Computed values

| formula | space group | case | functional | remark | result | experimental value |
|---|---|---|---|---|---|---|
| CdAt2 | C2/m | Zn substituting for Cd, 1 in 12 | LDA | - | computed widest band gap in the vicinity of the Fermi level 1.022 eV; computed gap between the highest occupied and lowest unoccupied levels 1.022 eV | - |
| TlIn5S6 | P21/m | Ga substituting for Tl, 1 in 4 | r2SCANh | - | computed widest band gap in the vicinity of the Fermi level 1.768 eV; computed gap between the highest occupied and lowest unoccupied levels 1.768 eV | - |
| C2 Cr1 O6 Tl1 | R3̄, #148 | - | r²SCAN | - | computed widest band gap in the vicinity of the Fermi level 2.731 eV; computed gap between the highest occupied and lowest unoccupied levels 2.731 eV | - |
| Al1 As2 In3 P2 | Amm2, #38 | In-site Hg (site 1 of 2), 16.7% Hg | r2SCAN+SOC | - | computed widest band gap in the vicinity of the Fermi level 0.659 eV; computed gap between the highest occupied and lowest unoccupied levels 0.000 eV | - |
| boron carbide | Cm, #8 | C-site As (site 1 of 3), 1 in 12 | HSE06 | - | computed widest band gap in the vicinity of the Fermi level 3.389 eV; computed gap between the highest occupied and lowest unoccupied levels 0.000 eV | undoped B4C (icosahedral, R-3m): band gap = 2.0 eV |
| Ga3 In4 P3 Sb4 | P1, #1 | - | HISS+SOC | - | computed widest band gap in the vicinity of the Fermi level 0.754 eV; computed gap between the highest occupied and lowest unoccupied levels 0.754 eV | - |
| thallium(III) selenide | P1̄, #2 | Se-site As (site 2 of 2), 1 in 18 | DD-RSH-CAM | doubtful | computed widest band gap in the vicinity of the Fermi level 0.287 eV; computed gap between the highest occupied and lowest unoccupied levels 0.287 eV | - |
| HfTi2SiO8 | P2 | N substituting for O (next to 1 Si), 1 in 16 | RS-DDH | - | computed widest band gap in the vicinity of the Fermi level 3.131 eV; computed gap between the highest occupied and lowest unoccupied levels 3.131 eV; net spin magnetic moment per cell 1 μB; largest local spin magnetic moment μ_spin 0.663 μB | - |
| β-silver gallium oxide | - | Ga-site Al, 1 in 8 | DD-RSH-CAM | - | computed widest band gap in the vicinity of the Fermi level 3.093 eV; computed gap between the highest occupied and lowest unoccupied levels 3.093 eV | undoped AgGaO2 (β, cristobalite structure, Pna21): band gap = 2.18 eV |
| Ac1 Br6 In2 Rb1 | R3, #146 | In-site Tl (site 1 of 2), 1 in 6 | HSE06 | - | computed widest band gap in the vicinity of the Fermi level 4.022 eV; computed gap between the highest occupied and lowest unoccupied levels 4.022 eV | - |
| Ba3 Bi4 Sc2 | C2/m, #12 | neutral Ba vacancy (3-fold site), 27-atom cell | HSE06 | doubtful: the run may have ended in a false, metastable or unconverged electronic or spin state | computed widest band gap in the vicinity of the Fermi level 0.472 eV; computed gap between the highest occupied and lowest unoccupied levels 0.000 eV | - |
| Ba1 Cu2 O2 | I4₁/amd, #141 | Ba-site Sr, 1 in 6 | r2SCAN0 | - | computed widest band gap in the vicinity of the Fermi level 3.602 eV; computed gap between the highest occupied and lowest unoccupied levels 3.602 eV | - |
| Cd3 Se1 Te2 | P2, #3 | neutral Se on the Te site (site 1 of 3), 24-atom cell | HSE06 | - | computed widest band gap in the vicinity of the Fermi level 1.288 eV; computed gap between the highest occupied and lowest unoccupied levels 1.288 eV | - |
| beta-GaS | P63/mmc | Bi substituting for S, 1 in 16 | HSE06+D3(BJ) | - | computed widest band gap in the vicinity of the Fermi level 1.323 eV; computed gap between the highest occupied and lowest unoccupied levels 0.000 eV | undoped GaS (P63/mmc): band gap = 2.55 eV (derivative of transmittance and reflectance spectra) |
| Hf2PtSe4Te2 | - | I substituting for Te (next to 2 Hf and 1 Pt) in a sheet, 1 in 10 | HSE06 | - | computed widest band gap in the vicinity of the Fermi level 0.710 eV; computed gap between the highest occupied and lowest unoccupied levels 0.000 eV | - |
| BeTe | F-43m | S substituting for Te, 1 in 27 | PBEsol0 | - | computed widest band gap in the vicinity of the Fermi level 3.354 eV; computed gap between the highest occupied and lowest unoccupied levels 3.354 eV | undoped BeTe (F-43m): band gap = 2.8 eV (indirect) |
| Ga8As5Sb3 | P-4 | neutral Ga-on-Sb antisite (site 1 of 2), 32-atom cell | mBJ | - | computed widest band gap in the vicinity of the Fermi level 0.716 eV; computed gap between the highest occupied and lowest unoccupied levels 0.000 eV | - |
| Hf3Zr2Se10 | - | neutral Hf-on-Zr antisite in a sheet, 30-atom cell | HSEsol | - | computed widest band gap in the vicinity of the Fermi level 1.037 eV; computed gap between the highest occupied and lowest unoccupied levels 1.037 eV | - |
| tetragonal barium tungstate | - | - | r²SCAN | - | computed widest band gap in the vicinity of the Fermi level 5.139 eV; computed gap between the highest occupied and lowest unoccupied levels 5.139 eV | - |
| Mg1 Nb2 O8 Zr1 | C2, #5 | neutral O vacancy (site 2 of 4), 24-atom cell | HSE06 | - | computed widest band gap in the vicinity of the Fermi level 2.694 eV; computed gap between the highest occupied and lowest unoccupied levels 1.764 eV | - |
| Hf5SSe9 | P3m1 | neutral Cu interstitial, 60-atom cell | rVV10 | - | computed widest band gap in the vicinity of the Fermi level 0.248 eV; computed gap between the highest occupied and lowest unoccupied levels 0.000 eV | - |
| Al1 As3 In5 Sb3 | Pm, #6 | In-site Zn (site 4 of 5), 1 in 10 | HSE06 | - | computed widest band gap in the vicinity of the Fermi level 0.344 eV; computed gap between the highest occupied and lowest unoccupied levels 0.000 eV | - |
| CuAu-ordered copper indium sulfide | - | S-site O, 1 in 16 | HSE06 | - | computed widest band gap in the vicinity of the Fermi level 1.026 eV; computed gap between the highest occupied and lowest unoccupied levels 1.026 eV | undoped CuInS2 (chalcopyrite, I-42d): band gap = 1.5 eV (298 K) |
| Mg3V2O8 | Cmce | S substituting for O (site 1 of 3), 1 in 16 | HSE12 | - | computed widest band gap in the vicinity of the Fermi level 3.845 eV; computed gap between the highest occupied and lowest unoccupied levels 3.845 eV | undoped Mg3V2O8 (Cmce): optical gap = 3.85 eV (fundamental absorption boundary, optical absorption) |